Computed values

At the DFT (r2SCAN) level, an As atom occupying a P lattice site (AsP) in Ir$_{2}$P (Fm-3m, No. 225) (1 in 8) shows a lattice parameter a of 5.581 Å, a ⟨d$_{NN}$⟩ (dopant site, 8-fold coordination) of 2.464 Å and a volume change per atom of 1.265 %.

At the DFT (r2SCAN) level, A15 Zr$_{3}$Sn shows a lattice parameter a of 5.635 Å. Experiment gives it a = 5.63 Å (diffraction).

According to DFT-PBEsol, P substituting for S in rock-salt CaS (Fm-3m) (6.25% P) has a lattice parameter a of 5.642 Å, a ⟨d$_{NN}$⟩ (dopant site, 6-fold coordination) of 2.848 Å and a volume change per atom of 0.554 %.

At the DFT (r2SCAN) level, a sheet of SnGeTe4 shows a lattice parameter a of 3.961 Å, a length of lattice vector b of 6.954 Å, a mean nearest-neighbour distance of 2.855 Å, a thickness excluding van der Waals radii of 3.521 Å and a mean interatomic distance between tellurium and its 3 nearest neighbouring atoms of 2.882 Å.

According to DFT (r2SCAN), CuCrSe$_{2}$ (R3m, No. 160) has a lattice parameter a of 3.724 Å and a c of 19.07 Å. Measurements on it find a = 3.669, c = 19.4 Å.

According to DFT-PBEsol, a Bi atom occupying a Sn lattice site (BiSn) in ordered Sn$_{0.5}$Si$_{0.5}$O$_{2}$ (Cmmm, No. 65) (under +1% of biaxial strain in the (001) plane ({001} on the underlying tetragonal axes), 1 in 4) has a lattice parameter a of 6.338 Å, a length of lattice vector b of 6.501 Å, a c of 2.999 Å, a ⟨d$_{NN}$⟩ (dopant site, 6-fold coordination) of 2.157 Å and a volume change per atom of 2.085 %.

According to DFT-PBE, a Bi atom occupying a Te lattice site (BiTe) in wurtzite CdTe (under -3% of biaxial strain in the (0001) plane, 12.5% Bi) has a lattice parameter a of 4.535 Å, a c of 7.942 Å, a ⟨d$_{NN}$⟩ (dopant site, 4-fold coordination) of 2.868 Å and a volume change per atom of 1.327 %.

According to DFT-PBE, CuAu$_{7}$ (Fm-3m, No. 225) has a lattice parameter a of 8.214 Å.

According to DFT (r2SCAN), a Ga atom occupying a Zn lattice site (GaZn) (site 3 of 5) in CdZn$_{5}$S$_{3}$Se$_{3}$ (P3m1, No. 156) (20% Ga) has a lattice parameter a of 4.029 Å, a c of 19.42 Å, a ⟨d$_{NN}$⟩ (dopant site, 4-fold coordination) of 2.438 Å and a volume change per atom of 3.306 %.

At the DFT-PBE level, a S atom occupying a P lattice site (SP) (next to 6 Nb) in ordered Ta$_{0.25}$Nb$_{0.75}$As$_{0.25}$P$_{0.75}$ (Pmm2, No. 25) (16.7% S) shows a lattice parameter a of 3.357 Å, a length of lattice vector b of 3.380 Å, a c of 11.52 Å, a ⟨d$_{NN}$⟩ (dopant site, 6-fold coordination) of 2.548 Å and a volume change per atom of -0.308 %.

At the DFT-PBE level, a N atom occupying an O lattice site (NO) (site 2 of 2) in Mg$_{2}$TiGeO$_{6}$ (R3, No. 146) (1 in 24) shows a lattice parameter a of 5.063 Å, a c of 14.00 Å, a ⟨d$_{NN}$⟩ (dopant site, 4-fold coordination) of 2.098 Å and a volume change per atom of 0.806 %.

At the DFT (r2SCAN) level, a Pb atom occupying an In lattice site (PbIn) in ordered In$_{0.5}$Ga$_{0.5}$Te (P4/mmm, No. 123) (12.5% Pb) shows a lattice parameter a of 4.316 Å, a c of 6.066 Å, a ⟨d$_{NN}$⟩ (dopant site, 6-fold coordination) of 3.115 Å and a volume change per atom of 1.001 %.

According to DFT (r2SCAN), an Al atom occupying a Ge lattice site (AlGe) (site 1 of 2) in ordered Sn$_{0.25}$Ge$_{0.5}$Si$_{0.25}$O$_{2}$ (Imm2, No. 44) (1 in 6) has a lattice parameter a of 6.227 Å, a length of lattice vector b of 6.371 Å, a c of 5.822 Å, a ⟨d$_{NN}$⟩ (dopant site, 6-fold coordination) of 1.920 Å and a volume change per atom of -0.144 %.

According to PBE+D3(BJ), a Te atom occupying a Se lattice site (TeSe) (next to 3 Pt) in Sn$_{2}$PtS$_{4}$Se$_{2}$ (P3m1, No. 156) (1 in 8) has a lattice parameter a of 3.712 Å, a c of 16.54 Å, a ⟨d$_{NN}$⟩ (dopant site, 3-fold coordination) of 2.625 Å and a volume change per atom of 0.876 %.

According to DFT-PBE, Cu2Al3 (R-3m) has a lattice parameter a of 2.834 Å and a c of 31.01 Å.

At the DFT-PBEsol level, ordered GaAl$_{0.5}$In$_{0.5}$O$_{3}$ (R3, No. 146) shows a lattice parameter a of 5.078 Å and a c of 13.64 Å.

According to DFT-PBE, S substituting for P in Ga2NP (P3m1) (under -4.5% of biaxial strain in the (0001) plane, 25% S) has a lattice parameter a of 3.392 Å, a c of 6.089 Å, a ⟨d$_{NN}$⟩ (dopant site, 4-fold coordination) of 2.356 Å and a volume change per atom of 0.951 %.

According to DFT-PBEsol, NbV$_{2}$Si$_{6}$ (C222, No. 21) has a lattice parameter a of 4.640 Å, a length of lattice vector b of 7.968 Å, a c of 6.398 Å, a volumetric mass density of 5.100 g/cm³, a mean nearest-neighbour distance of 2.486 Å and a shortest interatomic distance of 2.450 Å.

According to DFT-PBE, Co2AlSi2 (P-3m1) has a lattice parameter a of 3.929 Å and a c of 4.628 Å.

According to DFT (r2SCAN), a Ti atom occupying a Ta lattice site (TiTa) in TaWMo (I4mm, No. 107) (1 in 9) has a lattice parameter a of 3.189 Å, a c of 9.646 Å, a ⟨d$_{NN}$⟩ (dopant site, 14-fold coordination) of 2.956 Å and a volume change per atom of -0.445 %.

At the DFT-PBEsol level, Se substituting for S in wurtzite CdS (P63mc) (1 in 18) shows a lattice parameter a of 4.140 Å, a c of 6.737 Å, a ⟨d$_{NN}$⟩ (dopant site, 4-fold coordination) of 2.617 Å and a volume change per atom of 0.748 %.

According to DFT (r2SCAN), a vanadium atom occupying a Ta lattice site in Ta$_{2}$NbN$_{3}$ (R32, No. 155) (1 in 8) has a lattice parameter a of 5.074 Å, a c of 8.590 Å, a ⟨d$_{NN}$⟩ (dopant site, 6-fold coordination) of 2.201 Å and a volume change per atom of -1.495 %.

At the DFT (r2SCAN) level, Ga$_{3}$Al$_{3}$N$_{5}$P (P3m1, No. 156) shows a lattice parameter a of 3.248 Å and a c of 16.07 Å.

According to DFT-PBE, a Ti atom occupying an Al lattice site (TiAl) (site 1 of 2) in B$_{3}$Al$_{2}$P$_{5}$ (Cm, No. 8) (1 in 6) has a lattice parameter a of 5.871 Å, a length of lattice vector b of 3.390 Å, a c of 15.12 Å, a ⟨d$_{NN}$⟩ (dopant site, 4-fold coordination) of 2.327 Å and a volume change per atom of -1.624 %.

According to DFT (r2SCAN), K$_{2}$PtC$_{2}$ (P-3m1, No. 164) has a lattice parameter a of 5.138 Å and a c of 5.198 Å. In the lab, it shows a = 5.123 Å (298 K, neutron powder diffraction).

According to DFT-PBE, Mo$_{2}$CoS$_{4}$ (C2/m, No. 12) has a lattice parameter a of 12.38 Å, a length of lattice vector b of 3.203 Å, a c of 5.921 Å, a volumetric mass density of 5.909 g/cm³, a mean nearest-neighbour distance of 2.332 Å and a ∠(a, c) of the conventional cell of 114.8 deg. In the lab, it shows a = 13.091, b = 3.277, c = 5.897 Å (diffraction, on the paper's own axes).

According to DFT (r2SCAN), Ga substituting for Al (site 3 of 6) in Al2PAs (P3m1) (1 in 24) has a lattice parameter a of 3.935 Å, a c of 19.41 Å, a ⟨d$_{NN}$⟩ (dopant site, 4-fold coordination) of 2.420 Å and a volume change per atom of -0.032 %.

At the DFT (r2SCAN) level, PbSi$_{5}$ (P3m1, No. 156) shows a lattice parameter a of 4.001 Å and a c of 9.899 Å.

At the r²SCAN+D3(BJ) level, β-GaS shows a lattice parameter a of 3.575 Å and a c of 15.53 Å. In experiments on it, a = 3.59, c = 15.49 Å (hexagonal, layered).

At the DFT-PBE level, HfZrCN (R3m, No. 160) shows a lattice parameter a of 3.270 Å and a c of 16.05 Å.

At the DFT-PBEsol level, SrZrBi$_{2}$ (R-3m, No. 166) shows a lattice parameter a of 4.303 Å, a c of 23.14 Å, a volumetric mass density of 8.013 g/cm³, a mean nearest-neighbour distance of 3.073 Å and a shortest interatomic distance of 2.995 Å.

At the DFT (r2SCAN) level, a N atom occupying an O lattice site (NO) (next to 1 W) in ordered W$_{0.5}$Mo$_{0.5}$O$_{3}$ (P4cc, No. 103) (1 in 24) shows a lattice parameter a of 5.194 Å, a c of 8.067 Å, a mean shortest interatomic distance from the doping site of 1.799 Å and a volume change per atom of 0.399 %.